DFT results

LDA gives RuIr3 (space group Pm-3m) (remark: doubtful: it includes the strain energy of another functional's geometry) a structural energy difference relative to the I4/mmm form of 0.24 meV per atom.
GGA-PBEsol gives Ca₂RhNiGe₂ (space group P-4m2) a compression modulus of 63 GPa.
HSE gives Li₂N₃Br (space group P4/mbm) a calculated minimum direct band gap of 4.513 eV.
MS-PBEl predicts that CaNiZn (space group Imma) (on the lattice of CaNiAu) has a N(E) within ~0.2 eV of E_F of 0.643 states/eV per atom.
r²SCAN+D3(BJ)-ATM predicts that Y₂Sc₄In₂PN (space group I4/mmm) has a calculated VBM–CBM gap of 0.00 eV.
MACE-MPA-0 (machine-learned potential) gives Ba2Y2Ag2SeS5 (space group Cm) a formation enthalpy of -1.60 eV atom⁻¹.
HSE predicts that Ga₄NAs₂Sb (space group I-42m) (at 0.5 GPa) (remark: without LO-TO splitting) has a highest phonon wavenumber at q = 0 (without LO–TO splitting) of 541 cm-1.
SevenNet-l3i5+D3(BJ) (machine-learned potential) predicts that K₃RbBeAs₂ (space group R3m) has a stiffness matrix element C44 of 5.46 GPa, a Poisson's ratio from the Hill-averaged bulk and shear moduli of 0.290, a polycrystalline longitudinal sound velocity of 3.353 km/s, a transverse acoustic velocity v_T in polycrystalline form of 1.825 km/s and a Debye temperature Θ_D from the average sound velocity of 185.9 K.
Experimentally, Mn2N (phase not stated) at ambient pressure has a density of 6.572 g/cm³ (X-ray density). Experimentally, Mn2N (ζ, hP3, P63/mmc) at ambient pressure has a = 2.83 Å. r²SCAN gives Mn₂N (space group P6₃/mmc) (at 2 GPa) a lattice parameter a of 2.600 Å, a c of 8.748 Å, a crystallographic density D_x of 8.031 g/cm^3, a mean nearest-neighbour (NN) spacing of 1.943 Å, a minimum first-shell coordination distance d_min of N of 1.943 Å and a longest N–X distance (X = first-shell neighbor) of 1.943 Å.
PET-OMat-S (machine-learned potential) predicts that ZrNbGe (space group I4/mmm) has a mean atomic volume of 18.8 Å3/atom.
r²SCAN predicts that Cs2MgI4 (space group I4/mmm) has a mean atomic volume of 46.8 Å3/atom.
GGA-PBEsol predicts that LuInV₂O₈ (space group I-4m2) has a mean atomic volume of 12.4 Å3/atom.
HSE predicts that CuPtAl₂ (space group Pmmm) has a formation enthalpy of -0.68 eV atom⁻¹.
r²SCAN predicts that MgRuCuSi (space group F-43m) has a crystallographic density D_x of 6.901 g/cm^3, a mean nearest-neighbour (NN) spacing of 2.569 Å, a lattice parameter a of 5.933 Å and a mean bond length between the Cu site and its 8 nearest neighbours of 2.569 Å.
GGA-PBEsol predicts that MgLaNi2Si2 (space group P-3m1) has a lowest ω_opt(Γ) (< 0 if imaginary) of 81.26 cm-1, an e-ph resistivity at room temperature (I ∥ ab) of 33.10 μΩ·cm, a c-axis resistivity due to electron-phonon scattering at room temperature of 70.73 μΩ·cm, a dimensionless electron–phonon coupling λ_el-ph of 0.782 and an electron mean free path at room temperature of 3.634 nm.
optB88-vdW gives SrAu₂Al (space group R-3m) a formation enthalpy of -0.71 eV atom⁻¹.
Measurements on unstrained Co2FeSi (L2_1 full Heusler, Fm-3m) find an ordered moment of 2.6 μB (for Fe, 300 K, XMCD at L2). GGA-PBEsol predicts that Heusler Co₂FeSi (-3.6% uniaxial strain along [001], other dimensions held) has a N(E) within ~0.2 eV of E_F of 1.200 states/eV per atom, a Fermi velocity averaged over the Fermi surface of 2.154 10⁵ m/s, a degree of spin polarisation around E_F of -68.29 %, a maximum local spin moment of 2.627 Bohr magnetons, an energy relative to the unstrained structure of 13.82 meV per atom and a uniaxial stress σ (positive in tension) of -10.92 GPa.
In experiments on RuAl (Pm-3m), the Poisson's ratio is 0.28 (polycrystal, experimental column of Table 8). GGA-PBEsol predicts that B2 RuAl (space group Pm-3m) has a Poisson's ratio from the Hill-averaged bulk and shear moduli of 0.276, a polycrystalline longitudinal sound velocity of 6.826 km/s, a transverse acoustic velocity v_T in polycrystalline form of 3.796 km/s and a Debye temperature Θ_D from the average sound velocity of 532.8 K.
r²SCAN gives MgCu₂In₂S₅ (space group Cm) (+4.5% biaxial strain in the (010) plane, other dimensions held) an energy relative to the unstrained structure of 38.78 meV per atom and an average in-plane stress (tensile positive) of 5.740 GPa.
GGA-PBEsol gives WIr₃ (space group Pm-3m) (remark: without LO-TO splitting) a highest phonon wavenumber at q = 0 (without LO–TO splitting) of 169 cm-1.
LDA gives ordered Ge₀.₁₂₅Si₀.₈₇₅ (space group I-42m) (+1% biaxial strain in the (001) plane) a mean atomic volume of 20.3 Å3/atom.
In experiments on unstrained TaN (P-62m), the volume is 11.34 Å³/atom (diffraction). r²SCAN+D3(BJ)+SOC gives TaN (space group P-62m) (-1.6% biaxial strain in the (0001) plane) a mean atomic volume of 11.0 Å3/atom.
GGA-PBEsol predicts that Ba₂Nb₂O₇ (space group C2/m) (+3% uniaxial strain along [010]) has a mean atomic volume of 20.1 Å3/atom.
HSE predicts that Ga₄AlBN₆ (space group R3) (at 4 GPa) has a lattice parameter a of 5.282 Å, a c of 14.84 Å, a crystallographic density D_x of 5.569 g/cm^3, a mean nearest-neighbour (NN) spacing of 1.768 Å, a minimum first-shell coordination distance d_min of Ga of 1.867 Å and a longest Ga–X distance (X = first-shell neighbor) of 1.973 Å.
r²SCAN predicts that Sn3Si5GeC3 (space group Cm) (+3% biaxial strain in the (001) plane, other dimensions held) (remark: without LO-TO splitting) has a highest phonon wavenumber at q = 0 (without LO–TO splitting) of 694 cm-1.
optB88-vdW predicts that Sr₂YAgTe₄ (space group P2/m) has a direction-averaged hole mass m_h (harmonic mean) of 0.424 m0.
r²SCAN+SOC predicts that Ti₂NbCu (space group Fm-3m) has a formation enthalpy of 0.03 eV atom⁻¹.
GGA-PBEsol predicts that Ba₂BN₂Br (space group R-3m) (on the lattice of Ba2BN2Cl) has a static dielectric constant of 8.3.
vdW-DF-cx predicts that MoCuPt (space group I4mm) (remark: doubtful: it includes the strain energy of another functional's geometry) has a formation enthalpy of -0.08 eV atom⁻¹.
WC predicts that RbGeP (space group R3m) (remark: doubtful: it includes the strain energy of another functional's geometry) has a formation enthalpy of -0.27 eV atom⁻¹.
In the lab, unstrained Ba2InO3F (P4/nmm) shows a band gap of 4.28 eV (powder, diffuse reflectance). GW (G0W0 from HSE06) predicts that Ba₂InO₃F (space group P4/nmm) (+1% biaxial strain in the (001) plane) has a calculated VBM–CBM gap of 4.15 eV.
In the lab, FeB (Cmcm) shows a = 2.951, b = 7.564, c = 2.953 Å (powder, X-ray diffraction, on the paper's own axes). In the lab, FeB (Pnma) shows a density of 6.75 g/cm³. r²SCAN predicts that FeB (space group Cmcm) has a lattice parameter a of 2.904 Å, a b of 7.593 Å, a c of 2.922 Å, a crystallographic density D_x of 6.871 g/cm^3 and a mean nearest-neighbour (NN) spacing of 1.961 Å.